{"formula": "Li2IrZn", "sg": "F-43m", "xc": "optB86b-vdW", "cell volume per atom [A^3/atom]": 13.3}
{"formula": "marcasite-type OsSb2", "case": "-2% uniaxial strain along [100]", "xc": "PBEsol", "hole effective mass (harmonic mean over directions) [m_0]": 0.406, "strain energy per atom [meV atom⁻¹]": 5.709, "uniaxial stress σ (positive in tension) [GPa]": -4.265}
{"formula": "pyrite-type PdS2", "xc": "SevenNet-0 (machine-learned potential)", "remark": "doubtful: the cell is unstable against strain in DFT", "longitudinal wave speed c_L in a polycrystal [km/s]": 4.405, "polycrystalline shear wave velocity [km/s]": 1.163, "Θ_D (elastic) [K]": 152.9}
{"formula": "CaZn5O6", "sg": "R3", "xc": "SevenNet-0 (machine-learned potential)", "lowest ω_opt(Γ) (< 0 if imaginary) [1/cm]": 94.01}
{"formula": "BaCa2Sb2", "sg": "P-3m1", "xc": "GLLB-SC", "hole effective mass (harmonic mean over directions) [m_0]": 0.563}
{"formula": "Li4WO4", "sg": "I4/m", "xc": "CHGNet 0.3.0 (machine-learned potential)", "remark": "without LO-TO splitting", "highest optical phonon frequency at Γ [1/cm]": 552}
{"formula": "WMo3O12", "sg": "Pm", "case": "+1.5% uniaxial strain along [100], other dimensions held", "xc": "rVV10", "average electron effective mass [m_0]": 1.13}
{"formula": "BaCO3", "sg": "R3m", "xc": "GW (G0W0@PBE)", "calculated minimum direct energy gap [eV]": 6.724}
{"formula": "WRu3", "sg": "Pm-3m", "xc": "PBEsol", "N(E) within ~0.2 eV of E_F [states/eV per atom]": 0.866, "average electron speed at the Fermi level [10⁵ m/s]": 5.058, "Voigt–Reuss–Hill shear modulus [GPa]": 188.3, "Hill Young's modulus E_H [GPa]": 477.4, "elastic stiffness constant C11 [GPa]": 508.6, "elastic stiffness constant C12 [GPa]": 259.8}
{"formula": "Hf3Ti2Ga3", "sg": "P63/mcm", "case": "-1.2% biaxial strain in the (0001) plane", "xc": "LDA", "remark": "doubtful: the average over energy may be far from the value at the Fermi level itself, and can even change the other way", "N(E) within ~0.4 eV of E_F [states/eV per atom]": 0.857}
{"formula": "Ni2MnSi", "sg": "Fm-3m", "xc": "r2SCAN", "total magnetic moment per atom [μ_B/atom]": 1.07}
{"formula": "GeSi3O8", "sg": "Pmmm", "case": "+1.6% biaxial strain in the (001) plane", "xc": "PBEsol", "hole effective mass (harmonic mean over directions) [m_0]": 1.253, "strain energy per atom [meV atom⁻¹]": 9.573, "mean in-plane normal stress in the tension-positive convention [GPa]": 11.81}
{"formula": "AgZr2", "sg": "I4/mmm", "xc": "PBE", "mass per unit volume [g/cm^3]": 7.479, "average nearest-neighbour interatomic distance [Å]": 3.040, "unit-cell edge length a [Å]": 3.263, "lattice constant c [Å]": 12.11, "mean distance between the silver site and the 12 closest atoms [Å]": 3.114, "experimental value": "a = 3.246, c = 12.004 Å (X-ray powder diffraction)"}
{"formula": "LaSiGeTaO8", "sg": "I-4m2", "case": "+0.75% biaxial strain in the (100) plane", "xc": "PBE", "strain energy per atom [meV atom⁻¹]": 1.784, "mean in-plane normal stress in the tension-positive convention [GPa]": 2.962}
{"formula": "TaW3Si8", "sg": "I4/mmm", "case": "+2% uniaxial strain along [001]", "xc": "PBE", "calculated bandgap energy [eV]": 0.00}
{"formula": "W4Se7Te", "sg": "Cm", "xc": "PET-OMat-S+D3(BJ) (machine-learned potential)", "lowest ω_opt(Γ) (< 0 if imaginary) [1/cm]": 21.09}
{"formula": "Nb3Al5", "sg": "Pmmm", "xc": "r2SCAN", "mass per unit volume [g/cm^3]": 5.301, "average nearest-neighbour interatomic distance [Å]": 2.756, "unit-cell edge length a [Å]": 3.864, "b [Å]": 4.031, "lattice constant c [Å]": 8.318, "mean distance between the niobium site and the 12 closest atoms [Å]": 2.856}
{"formula": "Cu2PbO2", "sg": "C2/c", "case": "-0.75% biaxial strain in the (001) plane", "xc": "PET-OMat-S (machine-learned potential)", "strain energy per atom [meV atom⁻¹]": 0.425, "mean in-plane normal stress in the tension-positive convention [GPa]": -0.587}
{"formula": "AlZnInO4", "sg": "R3m", "case": "on the lattice of ScZnInO4", "xc": "PBE", "remark": "doubtful", "hole effective mass (harmonic mean over directions) [m_0]": 2.181}
{"formula": "HfTi3O8", "sg": "C2/m", "case": "+1.5% uniaxial strain along [010]", "xc": "GFN1-xTB (tight binding)", "cell volume per atom [A^3/atom]": 9.8}
{"formula": "Sr3HfSn2O9", "sg": "P4/mmm", "xc": "PBE", "remark": "doubtful: it includes the strain energy of another functional's geometry", "E_form [eV per atom]": -2.54}
{"formula": "LiCuS", "sg": "P-42m", "xc": "r2SCAN", "cell volume per atom [A^3/atom]": 14.3}
{"formula": "γ-InSe", "sg": "R3m", "xc": "vdW-DF-cx", "cell volume per atom [A^3/atom]": 29.5}
{"formula": "Cd4S2SeTe", "sg": "P4mm", "xc": "rev-vdW-DF2", "cell volume per atom [A^3/atom]": 24.3}
{"formula": "BaTiO3", "sg": "Amm2", "case": "-1.5% biaxial strain in the (010) plane", "xc": "HSEsol", "calculated bandgap energy [eV]": 3.70, "experimental value": "unstrained BaTiO3 (tetragonal, P4mm): band gap 3.3 eV"}
{"formula": "Cs4BaBr6", "sg": "R-3c", "xc": "HSE06@PBE", "calculated minimum direct energy gap [eV]": 5.376}
{"formula": "Mg14SiBi", "sg": "Amm2", "case": "+1.5% biaxial strain in the (001) plane", "xc": "PET-OMAD-S (machine-learned potential)", "cell volume per atom [A^3/atom]": 22.7}
{"formula": "half-Heusler TiNiSb", "xc": "SevenNet-0 (machine-learned potential)", "cell volume per atom [A^3/atom]": 17.6, "experimental value": "volume 16.92 Å³/atom (diffraction)"}
{"formula": "Hf5ZrN6", "sg": "C2/m", "xc": "WC", "N(E) within ~0.4 eV of E_F [states/eV per atom]": 0.297}
{"formula": "rutile GeO2", "case": "started as rutile", "xc": "GW (G0W0@PBE)", "calculated bandgap energy [eV]": 3.27, "experimental value": "band gap 4.68 eV (rutile)"}
{"formula": "Ga2S2Se", "sg": "P-3m1", "xc": "PBE+D3(BJ)", "N(E) within ~0.2 eV of E_F [states/eV per atom]": 0.420}
{"formula": "Fe4Co", "sg": "R-3m", "case": "-3.6% biaxial strain in the (0001) plane", "xc": "PBEsol", "remark": "doubtful", "ε_zz (z normal to the (0001) plane) [%]": 1.630}